Task: estimate the HSE06 result for Ru5Ni2Al7 (P4/mmm).
Answer: C33 369.9 GPa, C44 116.8 GPa and polycrystalline Poisson's ratio ν (Hill average) 0.256

Q: What does r2SCAN give for TiWRu3Co3 (P4mm, No. 99)?
A: The unit cell dimension a is 3.700 Å and the unit-cell edge length c is 7.410 Å.

Task: estimate the HISS result for C(i)^{0} in Ti3Co5B2 (P4/mbm, No. 127) (calculated in a cell of 40 atoms).
Answer: electronic DOS in a window of about ±0.4 eV centered on the Fermi energy 0.232 states/eV per atom

Q: What does WC give for the (100) surface plane of SrNiGe2 (Cmmm, No. 65) (t_film = 8.3 Å) (remark: doubtful: the cells may differ in a second way, such as a distortion that only some of them made, so their differences needn't come from the stated change)?
A: The E_vac − E_F is 3.32 eV.

In experiments on undoped La2MoO6 (I-42m), the band gap is 3.65 eV (powder, absorption edge from reflection spectrum).
Q: What does PBEsol give for He(i)^{0} in La2MoO6 (P2_1/c, No. 14) (calculated in a cell of 36 atoms)?
A: The calculated maximum bandgap in the neighbourhood of the Fermi energy is 2.396 eV and the calculated energy separation between the highest filled and lowest empty states is 2.396 eV.

Q: What does PET-OMat-S+D3(BJ) (machine-learned potential) give for Al5GaN2P3As (Cm, No. 8)?
A: The heat of formation is -0.58 eV atom⁻¹.

Q: What does r²SCAN+rVV10 give for Mo(Sn)^{0} (site 1 of 2) in NbMoSn2S8 (Pmm2, No. 25) (calculated in a cell of 24 atoms)?
A: The avg. 1NN radial relaxation around the defect (+ outward, − inward) is -0.171 Å and the maximum displacement of a host atom from its unrelaxed position is 0.223 Å.

Q: What does MACE-MPA-0 (machine-learned potential) give for the (11-20) surface plane of La2CoAlO6 (R-3, No. 148) (t_film = 5.4 Å)?
A: The γ_surf is 0.75 J/m^2.